Calculated properties

NaLaS2 in I41/amd; DFT-r2SCAN; average volume per atom 25.6 Å3/atom
Cs4Ni3In5 in #164, spin-restricted; DFT-r2SCAN; average volume per atom 47.1 Å3/atom
NaTaO2(OH)2 in #43; r2SCAN+rVV10; average volume per atom 9.5 Å3/atom
Ga2VO4(PO4) in #5; r2SCAN+U; average volume per atom 15.2 Å3/atom
CsAuCl2 in #166; r2SCAN+rVV10; average volume per atom 33.1 Å3/atom
Cu2Te3 in #71; r2SCAN+rVV10; average volume per atom 26.1 Å3/atom
K3InF6 in P21/c; DFT-PBE; average volume per atom 18.7 Å3/atom; vs expt.: K3InF6 (Fd-3): volume = 17.36 Å³/atom (diffraction)
Na2ZnCo2O5 in #147; DFT-r2SCAN; average volume per atom 10.7 Å3/atom